First-principles data

DFT-r2SCAN predicts that HfO2 (polar orthorhombic, Pca2_1) co-doped with Y on 6.25% and Ce on 3.12% of cation sites, with charge-compensating vacancies on 1.56% of the O sublattice (zero external stress, random alloy modelled by one Hf29Y2CeO63 SQS) (remark: not checked against measurements) has a calculated band gap (counting any defect levels) of 1.98 eV. HSE06 on r²SCAN+rVV10 geometries gives a periodic stack of TiO2 and SiO2 (101) layers sharing one rutile lattice (fully relaxed P21/c cell, repeat of 2 + 2 cation layers) (remark: not checked against measurements) a calculated band gap of 3.55 eV. DFT-r2SCAN gives layered hexagonal (held flat) ZnO with Mg on 50% of the cation sites, with the dopants filling adjacent basal planes in turn (stress-free, Zn24Mg24O48 cell) (remark: the same calculation in HSE06 missed its lab check) a calculated band gap (counting any defect levels) of 2.52 eV. DFT-r2SCAN predicts that Mg-doped polar orthorhombic HfO2 (Pca2₁) with Mg on 3.12% of cation sites and charge-compensating vacancies on 1.56% of O sites (lattice-matched to the polar phase's (111) plane under +2% biaxial strain, own minimum-energy orientation, cation disorder from a single Hf31MgO63 SQS) (remark: not checked against measurements) has a calculated band gap (counting any defect levels) of 4.29 eV. HSE06 on r²SCAN+rVV10 geometries predicts that Pca2₁ HfO2 with Y on 3.12% and Nb on 3.12% of the cation sites (fully relaxed at zero stress, one Hf30YNbO64 special quasirandom structure, uniform switching path that exchanges the polar and spacer layers) (remark: another path to the same state is lower) has a calculated band gap (at the transition state) of 5.08 eV. DFT-HSE06 gives 12.5 cat% Y-doped polar orthorhombic HfO2 (Pca21) with charge-compensating vacancies on 3.12% of the oxygen sites and dopants sequentially filling neighboring cation layers perpendicular to the c axis (Hf28Y4O62 cell at its equilibrium lattice parameters) (remark: not checked against measurements; a more distorted form of the stress-free polar phase is lower) a calculated band gap (counting any defect levels) of 5.07 eV. DFT (LDA) predicts that Pca2₁ HfO2 with In on 3.12% and Nb on 3.12% of the cation sites (zero external stress, random alloy modelled by one Hf30InNbO64 SQS) (remark: not checked against measurements) has a calculated band gap (counting any defect levels) of 3.14 eV. HSE06 on r²SCAN+rVV10 geometries gives h-BN-like AlN with 33.3% Lu substitution on the cation sublattice, layers constrained to be planar (Al32Lu16N48 SQS supercell, one configuration, coherent with wurtzite (0001) at -1% biaxial strain) (remark: this method missed its lab check) a calculated band gap (counting any defect levels) of 2.67 eV. rev-vdW-DF2 predicts that AlH3 (space group R-3c) (remark: on a k-mesh that can miss the band edges) has a calculated band gap of 2.37 eV. In the lab, it shows an optical gap of 3.72 eV (powder, UV-vis diffuse reflectance absorption edge). HSE06 on r²SCAN+rVV10 geometries predicts that Pca2₁ HfO2 with an uncompensated oxygen-vacancy concentration of 1.56% of the O sublattice (epitaxially matched to polar-phase (111) at +2% in-plane biaxial strain, oriented to minimize its own energy, Hf32O63 cell) (remark: not checked against measurements) has a calculated band gap (counting any defect levels) of 2.64 eV. HSE06 on r²SCAN+rVV10 geometries predicts that rutile-structured TiO2 with 2 strontium substituted for titanium and 2 missing oxygen atoms per 8 formula units (energetically preferred among sampled configurations, mechanically free, P1 structure) (remark: not checked against measurements; the rutile cell is probably only metastable; the rutile cell is partly reconstructed; functionals give different forms of the rutile cell) has a calculated band gap of 4.72 eV. HSE06 on r²SCAN+rVV10 geometries predicts that Hf0.5Zr0.5O2 (polar orthorhombic, Pca2_1) co-doped with Y on 6.25% and Sc on 6.25% of cation sites, with charge-compensating vacancies on 3.12% of the O sublattice (fully relaxed at zero stress, one Hf14Zr14Y2Sc2O62 special quasirandom structure, uniform switching path that exchanges the polar and spacer layers) (remark: the polar phase is strongly distorted) has a calculated band gap (at the transition state) of 5.25 eV. DFT-PBEsol predicts that rutile-type TiO2 with 4 Ce substituted for Ti per 8 formula units (one special quasirandom structure, stress-free, space group P1) (remark: not checked against measurements; the rutile cell is partly reconstructed) has a calculated band gap of 1.63 eV. DFT-HSE06 predicts that polar orthorhombic (Pca21) HfO2 with Be on 6.25% of the cation sites and compensating vacancies on 3.12% of the O sites (stress-free, one quasi-random Hf30Be2O62 cell) (remark: not checked against measurements) has a calculated band gap (counting any defect levels) of 5.81 eV. HSE06 on r²SCAN+rVV10 geometries gives GaN (wurtzite), Zr content 12.5% of cation sites, compensating cation vacancies 4.17% of cation sites (zero stress, single Ga40Zr6N48 SQS, homogeneous polarization switching via the nonpolar h-BN-like phase) a calculated band gap (at the transition state) of 2.75 eV. HSE06 on r²SCAN+rVV10 geometries predicts that Ba-doped polar orthorhombic HfO2 (Pca2₁) with Ba on 3.12% of cation sites and charge-compensating vacancies on 1.56% of O sites ((001) layer, -3% biaxial strain, one quasi-random Hf31BaO63 structure, lowest polarization-inversion path found with no constraint on the path, 32 formula units) has a calculated band gap (at the transition state) of 5.76 eV. HSE06 on r²SCAN+rVV10 geometries predicts that Y-doped polar orthorhombic Hf0.5Zr0.5O2 (Pca2₁) with Y on 6.25% of cation sites and charge-compensating vacancies on 1.56% of O sites (film orientation (001), +1% biaxial strain, Hf15Zr15Y2O63 simulation cell, one quasi-random structure) (remark: not checked against measurements) has a calculated band gap (counting any defect levels) of 4.89 eV. HSE06 on r²SCAN+rVV10 geometries predicts that a rutile cell of 16 TiO2 formula units with 2 Ti replaced with Al and 1 O atom removed (lowest arrangement found, (110) film at -2% biaxial strain, space group Fmm2) (remark: not checked against measurements; the rutile cell can't hold a distortion that may lower it; for one orientation of the dopants) has a calculated band gap of 3.63 eV. DD-PBE0 on r²SCAN+rVV10 geometries gives rutile TiO2 ((001) film strained 25% of the way to the lattice of SnO2, space group I212121) (remark: not checked against measurements; its symmetry isn't settled) a calculated band gap of 3.04 eV. DD-PBE0 on r²SCAN+rVV10 geometries gives BeO (space group Fm-3m) (remark: the rock-salt cell is probably only metastable; the structure is a saddle, not a minimum) a calculated band gap of 11.31 eV. As measured, BeO (wurtzite, P63mc) has a band gap of 10.6 eV. DFT-PBEsol predicts that non-polar orthorhombic (Pbcn) HfO2 with Si on 6.25% of the cation sites, with the dopants filling adjacent cation planes in turn, normal to the polar phase's c axis (Hf30Si2O64 cell at its equilibrium lattice parameters) (remark: not checked against measurements) has a calculated band gap (counting any defect levels) of 4.28 eV. HSE06 on r²SCAN+rVV10 geometries predicts that GaN (wurtzite), Y content 16.7% of cation sites (Ga40Y8N48 SQS (one configuration), (0001) film strained biaxially by -1%, homogeneous +P to -P or reverse switching through the layered hexagonal structure) has a calculated band gap (at the transition state) of 2.97 eV. HSE06 on r²SCAN+rVV10 geometries gives antipolar orthorhombic (Pbca) ZrO2 with Gd on 12.5% of the cation sites, Ce on 6.25% of the cation sites and compensating vacancies on 3.12% of the O sites (stress-free, one quasi-random Zr26Gd4Ce2O62 cell) (remark: not checked against measurements; the antipolar phase is strongly distorted; 4f levels left out) a calculated band gap (counting any defect levels) of 3.68 eV. DFT (LDA) gives monoclinic P21/c ZrO2 with 6.25% of the cation sites substituted by Mo and 3.12% left vacant for charge compensation (zero external stress, random alloy modelled by one Zr29Mo2O64 SQS) (remark: not checked against measurements) a calculated band gap (counting any defect levels) of 1.91 eV. HSE06 on r²SCAN+rVV10 geometries gives α-PbO2-phase TiO2 with 1 Bi on the Ti sublattice and 1 F on the O sublattice per 8-f.u. supercell (energetically preferred among sampled configurations, mechanically free, P1 structure) (remark: not checked against measurements; the α-PbO2-type cell is partly reconstructed; the α-PbO2-type cell's phonons weren't tested) a calculated band gap of 3.07 eV. r²SCAN+rVV10 gives layered hexagonal (held flat) Al0.67Sc0.33N with Ga on 8.33% of the cation sites (clamped to the wurtzite phase's (0001) plane at 0% biaxial strain, one quasi-random Al28Sc16Ga4N48 cell) (remark: the same calculation in HSE06 missed its lab check) a calculated band gap (counting any defect levels) of 1.87 eV. HSE06 on r²SCAN+rVV10 geometries predicts that antipolar orthorhombic (Pbca) HfO2 co-doped with 3.12 cat.% Sc and 3.12 cat.% Nb (zero external stress, random alloy modelled by one Hf30ScNbO64 SQS) (remark: not checked against measurements) has a calculated band gap (counting any defect levels) of 4.72 eV. DFT-HSE06 predicts that wurtzite GaN alloyed with Be and Sn at 16.7% and 16.7% of the cation sites, respectively (zero external stress, random alloy modelled by one Ga32Be8Sn8N48 SQS) (remark: this method missed its lab check) has a calculated band gap (counting any defect levels) of 2.33 eV. DFT-HSE06 predicts that cerium-doped ZrO2 in the polar Pca2_1 phase, Ce on 12.5% of cation sites (zero external stress, random alloy modelled by one Zr28Ce4O64 SQS) (remark: not checked against measurements) has a calculated band gap (counting any defect levels) of 4.00 eV. DFT (LDA) predicts that Tm-doped polar orthorhombic ZrO2 (Pca2₁) with Tm on 12.5% of cation sites and charge-compensating vacancies on 3.12% of O sites (zero external stress, random alloy modelled by one Zr28Tm4O62 SQS) (remark: not checked against measurements; the polar phase is strongly distorted; 4f levels left out) has a calculated band gap (counting any defect levels) of 3.59 eV. r²SCAN+rVV10 gives layered hexagonal (held flat) AlN with Lu on 16.7% of the cation sites (clamped to the wurtzite phase's (0001) plane at -2% biaxial strain, one quasi-random Al40Lu8N48 cell) (remark: the same calculation in HSE06 missed its lab check) a calculated band gap (counting any defect levels) of 2.82 eV. r²SCAN+rVV10 predicts that the P21/c monoclinic phase of HfO2 with Ba dopants at 6.25% of cation sites and charge-neutralizing O vacancies at 3.12% of sites (lattice-matched to the polar phase's (001) plane under +2% biaxial strain, own minimum-energy orientation, cation disorder from a single Hf30Ba2O62 SQS) (remark: not checked against measurements; the monoclinic phase is strongly distorted) has a calculated band gap (counting any defect levels) of 4.14 eV.